Simulation summary

compound & symmetry & case & experiment & functional & volume [Å³ per atom] \\
\hline
Li5CrCl8 & Cmmm & - & - & DFT (r2SCAN) & 19 \\
cubic sodium tetraselenoantimonate & I$\bar{4}$3m, #217 & - & volume = 26.38 Å³/atom (diffraction) & hybrid DFT (HSE06) & 27 \\
manganese palladium germanide Mn$_{6}$Pd$_{6}$Ge$_{5}$ & P$\bar{6}$2m, #189 & - & - & DFT (r2SCAN) & 15 \\
Mg$_{3}$SbAs & P3m1, #156 & - & - & r2SCAN+rVV10 & 23 \\
gamma′-Fe$_{3}$NiN & - & - & - & DFT (r2SCAN) & 11 \\
LBO & P2$_{1}$, #4 & - & LiB3O5 (Pna21): volume = 8.90 Å³/atom (293 K, diffraction) & DFT (r2SCAN) & 7 \\
ZrIrBi intermetallic & F$\bar{4}$3m, #216 & - & - & r2SCAN+D4 & 22 \\
lithium mercury nickel oxide Li$_{4}$HgNiO$_{4}$ & R$\bar{3}$m, #166 & - & - & DFT (r2SCAN) & 12 \\
Si(NH$_{3}$)H$_{4}$ & R3m, #160 & - & - & r2SCAN+D4 & 10 \\
Hf$_{5}$Sn$_{2}$Te$_{4}$S$_{8}$ & C2/m, #12 & - & - & r2SCAN+rVV10 & 27 \\
rubidium lead trifluoride & R3c, #161 & - & - & r2SCAN+rVV10 & 20 \\
LiBiO2 & I4mm & - & LiBiO2 (Ibam): volume = 14.51 Å³/atom (diffraction) & DFT (r2SCAN) & 17 \\
strontium tetraborate & Fmm2, #42 & - & SrB4O7 (Pmn21): volume = 8.42 Å³/atom (diffraction) & DFT (r2SCAN) & 8 \\
Mg(OH)F & P21/m & - & Mg(OH)F (Pnma): volume = 9.10 Å³/atom (diffraction) & vdW-DF3-opt2 & 10 \\
TlHgOF$_{3}$ & P4/nmm, #129 & - & - & DFT-PBE & 15 \\
lanthanum actinium nickel oxide LaAcNi$_{2}$O$_{5}$ & P4/mmm, #123 & - & - & r2SCAN+U+rVV10 & 13 \\
Li6GeCN2 & Imm2 & - & - & r2SCAN+rVV10 & 9 \\
gallium chromium tungsten oxide GaCrWO$_{6}$ & P321, #150 & - & - & r2SCAN+U & 10 \\
CsScSi2O5(OH)2 & P21 & - & - & r2SCAN+rVV10 & 13 \\
SrIr3Ga2 & P6/mmm & - & - & DFT-PBEsol & 17 \\
NaCoSnO4 & P3 & - & - & DFT (r2SCAN) & 11 \\
uranium(III) nitride & P6$_{3}$/mmc, #194 & spin-paired calculation & UN (Fm-3m): volume = 14.56 Å³/atom (diffraction) & DFT (r2SCAN) & 14 \\
Zr$_{2}$Se$_{3}$I & P2$_{1}$/m, #11 & - & - & r2SCAN+rVV10 & 28 \\
thallium iron selenide TlFeSe$_{2}$ & P3m1, #156 & - & TlFeSe2 (C2/m): volume = 25.75 Å³/atom (diffraction) & DFT (r2SCAN) & 28 \\